At the EAM (force field) level, AgAl3Cu (space group P3m1, trigonal) (remark: without LO-TO splitting) shows a highest optical phonon frequency at Γ of 288 cm⁻¹.
According to AM05, cubic monostrontium ruthenate has an atomic volume of 12.0 Å3/atom. Measurements on SrRuO3 (Pnma) find a volume of 12.08 Å³/atom (diffraction).
According to SevenNet-l3i5 (machine-learned potential), CO8Si3 (space group C2/m, monoclinic) (remark: doubtful: it relaxed to a cell whose proportions differ from the given one's by over 8%) has an arithmetic mean of the Voigt and Reuss shear moduli of 133.4 GPa, a VRH Young's modulus of 306.0 GPa, a Poisson's ratio (Voigt–Reuss–Hill average) of 0.147, a vL (polycrystal) of 8.898 km/s, an isotropic aggregate VS of 5.725 km/s and a Debye temperature from elastic constants of 950.9 K.
According to PBE, HfV3O8 (space group Immm) (remark: doubtful) has a largest atomic spin magnetic moment of 0.854 Bohr magnetons.